{"formula": "cubic Bi3Ba4", "sg": "I-43d", "experimental value": "volume 41.94 Å³/atom (diffraction)", "xc": "r2SCAN+rVV10", "cell volume per atom [Å³ per atom]": 42.5}
{"formula": "orthorhombic HfBa2SbO6", "sg": "Cmmm", "case": "gap: HSE06, wavelength: 589, thickness: 500", "xc": "r2SCAN with independent particles and HSE06's gap, where absorption reaches 1 per μm", "remark": "by direct transitions alone, 0.40 eV above the indirect gap", "photon energy at which the absorption coefficient reaches 1 μm⁻¹ [eV]": 2.69}
{"formula": "orthorhombic Au2La", "sg": "Imma", "xc": "r2SCAN+rVV10", "cell volume per atom [Å³ per atom]": 23.5}
{"formula": "tetragonal PbSr3Se4", "sg": "I4/mmm", "xc": "r2SCAN+rVV10", "magnetic moment per atom [Bohr magnetons per atom]": 0.00}
{"formula": "CuRhO2", "sg": "P63/mmc", "xc": "hybrid DFT (HSE06)", "calculated minimum direct energy gap [eV]": 3.00}
{"formula": "rhombohedral CaNaSbTe3", "sg": "R3c", "xc": "DFT (r2SCAN)", "density [g/cm³]": 4.77, "E_coh per atom [eV/atom]": 3.04}
{"formula": "tetragonal HgLi2Cl2", "sg": "I4/mmm", "xc": "r2SCAN+rVV10", "density [g/cm³]": 4.57, "energy relative to competing phases [meV/atom]": 95, "E_coh per atom [eV/atom]": 2.93}
{"formula": "tetragonal PtPdLi2H2", "sg": "P4/mmm", "xc": "DFT (r2SCAN)", "intraband plasma energy at the r2SCAN level [eV]": 7.52, "ρ(300 K) for 8 nm × 8 nm wire from r2SCAN [μΩ·cm]": 7.1, "r2SCAN electron-phonon resistivity at 77 K in the Ziman approximation [μΩ·cm]": 0.40, "temperature coefficient of the phonon-limited resistivity at 300 K in r2SCAN [% per K]": 0.515, "Drude momentum relaxation time at T = 300 K calculated with r²SCAN [fs]": 26.0, "ratio of the resistivity along the least conductive direction to that along the most conductive": 1.84}
{"formula": "tetragonal Be2Pd2Y", "sg": "I4/mmm", "xc": "phonons alone in r2SCAN, at 300 K", "electron MFP at 300 K from r²SCAN [nm]": 8.6}
{"formula": "Ac3Ir", "sg": "C2/m", "xc": "DFT-PBEsol", "clean-limit coherence length [nm]": 263, "λep⟨(ħω)²⟩ [meV²]": 28, "London penetration depth λL in the clean limit [nm]": 99, "logarithmic average phonon frequency ω_log [meV]": 5.3}
{"formula": "tetragonal BaLi2As2", "sg": "I4/mmm", "xc": "hybrid DFT (HSE06)", "calculated energy gap [eV]": 0.62}
{"formula": "LiMgF3", "sg": "P-1", "xc": "DFT (r2SCAN)", "magnetic moment per atom [Bohr magnetons per atom]": 0.00}
{"formula": "CsGeAs3O6", "sg": "R3m", "xc": "DFT (r2SCAN)", "⟨m*⟩(heavier carrier)/⟨m*⟩(lighter carrier)": 21.31}
{"formula": "hexagonal VRbBr3", "sg": "P6_3/mmc", "xc": "r2SCAN+U+rVV10", "calculated minimum direct energy gap [eV]": 3.14}
{"formula": "2H-NiBaO3", "xc": "r2SCAN+rVV10", "magnetic moment per atom [Bohr magnetons per atom]": 0.00}
{"formula": "monoclinic Ge3P2", "sg": "C2/m", "xc": "DFT (r2SCAN)", "density [g/cm³]": 3.84, "energy relative to competing phases [meV/atom]": 39, "E_coh per atom [eV/atom]": 3.66}
{"formula": "spinel In2CdSe4", "sg": "Fd-3m", "experimental value": "In2CdSe4 (P-42m): band gap 1.55 eV (photocurrent spectral response in a photoelectrochemical cell)", "xc": "hybrid DFT (HSE06)", "calculated energy gap [eV]": 1.14}
{"formula": "trigonal Sb2TeSe2", "sg": "P-3m1", "experimental value": "Sb2TeSe2 (R3m): volume 28.79 Å³/atom (diffraction)", "xc": "r2SCAN+rVV10", "cell volume per atom [Å³ per atom]": 29.5}
{"formula": "hexagonal Al4SrS7", "sg": "P6_3", "xc": "DFT (r2SCAN)", "density [g/cm³]": 2.56, "energy relative to competing phases [meV/atom]": 78, "E_coh per atom [eV/atom]": 4.50}
{"formula": "monoclinic NiTe2", "sg": "C2/c", "xc": "derived from perturbation theory for the dielectric response (r2SCAN)", "greatest of the three principal refractive indices": 5.03, "mean Born effective charge Z* of nickel [e]": -1.91}
{"formula": "rhombohedral NdTlSe2", "sg": "R-3m", "xc": "r2SCAN+rVV10", "lowest optic-mode frequency ω_opt,min [1/cm]": 45, "wavenumber of the lowest infrared-active vibration [1/cm]": 45, "spectral width with ε′ < 0 between 30 and 330 cm⁻¹ [1/cm]": 29}
{"formula": "rhombohedral W2PSe4Cl3", "sg": "R3", "xc": "r2SCAN+rVV10", "calculated Kane energy EP of the lowest direct interband transition [eV]": 3.19}
{"formula": "trigonal Ca2H2Br", "sg": "P-3m1", "xc": "r2SCAN with the coupling to phonons", "Sommerfeld constant γ from r2SCAN [mJ/(mol K²)]": 7.32}
{"formula": "cubic SnTi3C", "sg": "Pm-3m", "xc": "DFT (r2SCAN)", "formation enthalpy [eV/atom]": -0.64}
{"formula": "orthorhombic LuSI", "sg": "Pmmn", "xc": "hybrid DFT (HSE06)", "calculated minimum direct energy gap [eV]": 3.33}
{"formula": "NaIrS2", "sg": "P63/mmc", "xc": "DFT (r2SCAN)", "ε∞ (r2SCAN)": 8.48}
{"formula": "PbSb2S4", "sg": "R-3m", "xc": "r2SCAN+rVV10", "mh* along the heaviest direction [m₀]": 0.76, "energy separation to the next band at the valence band maximum [eV]": 1.02, "smallest vertical gap to the next band up among states near the conduction band edge [eV]": 0.72, "smallest separation ΔE_min to the next band for near-edge hole states [eV]": 0.43, "average in-plane hole effective mass [m₀]": 0.75}
{"formula": "monoclinic AlNaSi2S6", "sg": "Cc", "xc": "DFT (r2SCAN)", "formation enthalpy [eV/atom]": -1.02}
{"formula": "monoclinic Ru2Sc3Lu3", "sg": "C2", "xc": "DFT (r2SCAN)", "density [g/cm³]": 8.03, "energy relative to competing phases [meV/atom]": 36, "E_coh per atom [eV/atom]": 5.05, "DOS at EF [per eV per atom]": 0.76}
{"formula": "tetragonal BeCoNb4", "sg": "P4/mcc", "xc": "isotropic Eliashberg theory in r2SCAN", "superconducting Tc within the isotropic approximation to Eliashberg theory [K]": 11.1}
{"formula": "cubic GaTl2LiF6", "sg": "Fm-3m", "xc": "DFT (r2SCAN)", "magnetic moment per atom [Bohr magnetons per atom]": 0.00}
{"formula": "monoclinic Ga2S3", "experimental value": "Ga2S3 (γ, F-43m): static permittivity 7.5 (298 K, infrared reflectivity)", "xc": "DFT (r2SCAN)", "total (electronic + ionic) dielectric constant": 9.3}